{"compound": "trigonal Te", "space_group": "P3121", "system": "+0.75% (10-10) biaxial strain", "method": "PBEsol", "average volume per atom [Å3/atom]": 33.3, "expt.": "unstrained Te (P3121): volume 33.94 Å³/atom (diffraction)"}
{"compound": "rhombohedral TiSiC2", "space_group": "R3m", "system": "uniaxial strain ε = +0.8% along [11-20]", "method": "PBEsol", "a [angstrom]": 3.170, "c-axis length [angstrom]": 15.96, "theoretical density [g/cm^3]": 3.568, "mean distance to the closest neighbouring atom [angstrom]": 1.927, "shortest C–neighbor distance in the first coordination shell [angstrom]": 1.900, "maximum first-shell bond length around carbon [angstrom]": 2.067}
{"compound": "triclinic ordered Na0.5Li1.5VF6", "space_group": "P1", "method": "PBE+U", "a [angstrom]": 5.113, "b lattice parameter [angstrom]": 5.138, "c-axis length [angstrom]": 9.510}
{"compound": "hexagonal Mg2Dy", "space_group": "P63/mmc", "method": "PBEsol", "theoretical density [g/cm^3]": 4.615, "mean distance to the closest neighbouring atom [angstrom]": 3.222, "a [angstrom]": 3.262, "c-axis length [angstrom]": 16.49, "average nearest-neighbor distance at the 12-coordinate Dy site [angstrom]": 3.329}